Computed values

r²SCAN gives LaAu₄Ge₃ (space group P4/mmm, #123) a D_calc of 11.62 g/cm³, an average nearest-neighbor distance ⟨dNN⟩ of 2.673 Å, a unit-cell edge length a of 4.538 Å, a c of 7.938 Å and a mean first-shell distance ⟨R⟩ for the Ge site of 2.631 Å.
mBJ gives Ba2PbMoO6 (space group I4/m) a calculated minimum vertical band gap of 1.977 eV.
CHGNet 0.3.0 (machine-learned potential) gives Ba3FeSb2O6 (space group P-3m1) a C44 of 12.57 GPa, a Poisson's ratio (Hill) of 0.365, an isotropic aggregate VP of 3.321 km s⁻¹, a polycrystalline transverse sound velocity of 1.530 km s⁻¹ and a Debye temperature from elastic constants of 192.4 K.
r²SCAN gives TaCr₈ (space group I4/mmm, #139) (shear strain of +1.12% between the [100] and [001] directions) an average nearest-neighbor distance ⟨dNN⟩ of 2.406 Å, a shortest Ta nearest-neighbour distance of 2.570 Å and a maximum first-shell Ta–neighbour separation r_max of 2.931 Å.
r²SCAN predicts that Pb₃Cd₂Se₅ (space group R-3m, #166) (-1% [11-20] uniaxial strain) has a volume per atom of 26.6 Å³/atom.
r2SCAN+rVV10 gives MnSe (space group R-3m, #166) a volume per atom of 19.6 Å³/atom. In the lab, MnSe (P63mc) shows a volume of 24.70 Å³/atom (diffraction).
PBE0@PBE gives MgZn₂InGaO₆ (space group Pm, #6) (+1.5% isotropic strain within the (001) plane) a calculated minimum vertical band gap of 3.384 eV.
LDA gives RbBr (space group R3m, #160) (same cell size and shape as RbCl) an electron band mass of 0.34 m0.
r2SCAN+SOC gives C₁₂H₁₆Cl₄N₂O₆Pt (space group P-1, #2) an electron band mass of 2.28 m0.
PET-MAD-S 1.6 (machine-learned potential) gives Pb₇S₆Se (space group R-3, #148) a formation enthalpy of -0.70 eV atom⁻¹.
GGA-PBEsol predicts that TaAl (space group Pm-3m, #221) has a volume per atom of 16.3 Å³/atom.
HSE predicts that CdHg₃Zn₃Te₇ (space group R3m, #160) (-2.4% isotropic strain within the (0001) plane) has a calculated minimum vertical band gap of 0.720 eV.